Calculated properties

When Cu2Ti5O11 in P-1 is calculated with r2SCAN+U, the volume is 12.9 Å³/atom.
When Rh2TlAs2 in I4/mmm (face: (0 0 1)) is calculated with PBEsol, the mean surface energy of the equilibrium shape is 0.40 J/m², the share of the equilibrium shape on its main form of face is 72 %, the flatness of the equilibrium shape is 5.4, the elongation of the equilibrium shape is 1, the sphericity of the equilibrium shape is 0.60 and the formation energy of a 5 nm particle is -0.240 eV per atom.
We ran r2SCAN+rVV10 on the (001) CsBa3(CN2)(N3)F4 surface in P-42m and found that its semilocal ionisation energy is 1.92 eV and its semilocal electron affinity is -1.26 eV.
When pentatungsten trisilicide (W5Si3) in P4/nmm is calculated with r²SCAN, the energy of formation is -0.15 eV/atom. In experiments on W5Si3 (tetragonal, I4/mcm), the formation enthalpy is -135.2 kJ/mol, or -0.1752 eV/atom.
We ran r2SCAN+rVV10 on Ca2ScSbN4 in P2/c and found that its volume is 12.8 Å³/atom.
We ran r2SCAN+rVV10 on NiCo2Ta3Te6 in P31m and found that its bulk modulus is 47 GPa.
When AuHf30SbC15TeBr28 in Cm is calculated with r²SCAN, the energy of formation is -1.29 eV/atom.
When the (0001) ZnTa4S8 surface in P6_3/mmc is calculated with the study of adsorption in HSE06+D4 (starting from r2SCAN's structures), the adsorption energy of H by HSE06+D4 is -0.66 eV.
When ordered Ba0.5Sr0.5O in R-3m is calculated with DD-RSH-CAM with spin-orbit coupling, the calculated band gap is 5.28 eV.
When the (01-12) Li2MoTe2 surface in R-3c is calculated with r2SCAN+rVV10 (remark: perhaps lowered by a distortion), the surface energy is 0.31 J/m2.
When interstitial F (F_i) in Al2TeO6 in P-31m is calculated with the study of a defect (r2SCAN, against HSE06's band edges), the defect's formation energy in mid-gap, under the growth that favours it is 5.49 eV and the mid-gap cost of interstitial F from its element is 2.47 eV.
When Nb2Si in P6222 is calculated with r²SCAN, the energy of formation is -0.63 eV/atom.
We ran r²SCAN on FeCo4Ga in C2/m and found that its energy of formation is -0.11 eV/atom.
We ran r²SCAN on B20 CoGe in P213 and found that its energy of formation is -0.02 eV/atom.
We ran r2SCAN+rVV10 on the (100) CdBe4Te5 surface in Imm2 and found that its surface energy is 0.47 J/m2.
When KNaHfGeO5 in P2_1 is calculated with r²SCAN, the electronic permittivity by r2SCAN is 3.24.
When Lu5TaN6 in C2/m is calculated with r²SCAN, the volume is 12.6 Å³/atom.
We ran a hybrid's calculation of manganese's light (HSE06 ΔSCF on r2SCAN+U's structure, scaled to measurement) on Sr4Mg2WTeO12 in P-1 (remark: relaxed in a mixed state, so perhaps too high) and found that its energy of Mn²⁺'s emission is 1.51 eV.
We ran r²SCAN on Ni2Cu7Be8Pb in P4/nmm and found that its mean surface energy of the equilibrium shape is 0.55 J/m², its share of the equilibrium shape on its main form of face is 79 %, its flatness of the equilibrium shape is 6.95, its elongation of the equilibrium shape is 1, its sphericity of the equilibrium shape is 0.53 and its formation energy of a 5 nm particle is -0.059 eV per atom.
We ran r²SCAN on Sc17Mo3TcO36 in P1 and found that its bulk modulus is 183 GPa.
When BaW30Al4Ge2B32 in Cmmm is calculated with r²SCAN, the energy of formation is -0.34 eV/atom.
When the (221) Hf4Pt4InSb3 surface in P-43m is calculated with r²SCAN, the surface energy is 1.17 J/m2.
When Ca3CuAsSe2 in P63/mmc is calculated with r2SCAN+rVV10, the energy of formation is -1.74 eV/atom.
We ran r²SCAN on the (331) MgNi2Ga surface in Fm-3m (NSP calculation) and found that its surface energy is 1.50 J/m2.